DFT results

Calculations on V5ReRu4 (P4/mmm) with HSE06 yield a formation enthalpy of -0.39 eV/atom. Calculations on ZnGeAs2 (Pmm2) with r²SCAN yield a D_calc of 5.302 g/cm³ and a mean nearest-neighbour distance of 2.435 Å. In experiments on ZnGeAs2 (I-42d), the density is 5.29 g/cm³ (298 K, pycnometry). With PBEsol, we obtain for Cs2PtBi2 (Cmcm) an elastic-constant Debye temperature TD of 89.40 K. Calculations on Ta2W3 (R-3m) (-1.5% uniaxial strain along [0001]) with r²SCAN yield a mean ε_trans of 0.554 %. Calculations on SrCaSn2O6 (P4/mmm) with r²SCAN yield a theoretical Eg (direct) of 2.435 eV. Calculations on Sn4GeTe5 (I4) (+3% biaxial strain in the (001) plane) with PET-OMAD-S (machine-learned potential) yield an energy relative to the unstrained structure of 19.21 meV atom⁻¹ and an average in-plane normal stress (+ tensile, − compressive) of 3.185 GPa. With HSE06, we obtain for Cs2ZnClI3 (Immm) a D_calc of 4.233 g/cm³, a mean nearest-neighbour distance of 3.038 Å, a unit-cell edge length a of 5.367 Å, a b lattice parameter of 5.848 Å, a c-axis length of 18.68 Å and an average of the 6 shortest interatomic distances from the Zn site of 2.791 Å. With PBEsol, we obtain for MoN (Pnma) (-1.6% uniaxial strain along [001]) a mean atomic volume of 9.8 Å³ per atom. In experiments on unstrained MoN (P63mc), the volume is 10.01 Å³/atom (diffraction). Calculations on Cs2NaCoC6N6 (Fm-3m) with DD-r²SCANH yield a theoretical band-gap energy of 9.75 eV. With r²SCAN, we obtain for Ag2ZnGeSe2Te2 (C2) an average of the 4 shortest interatomic distances from the Ge site of 2.515 Å. Calculations on MnAg2Ga (P4/mmm) with PBEsol yield a DOS within ~0.4 eV of EF of 0.427 states/eV per atom and a maximum site-projected spin moment of 3.477 Bohr magnetons. With GLLB-SC, we obtain for RbYS2 (R-3m) (+2.4% shear strain between [11-20] and [0001]) a theoretical band-gap energy of 4.56 eV. When RbYS2 (R-3m) is measured, the band gap is 4.04 eV (doped, band edge in photoluminescence excitation).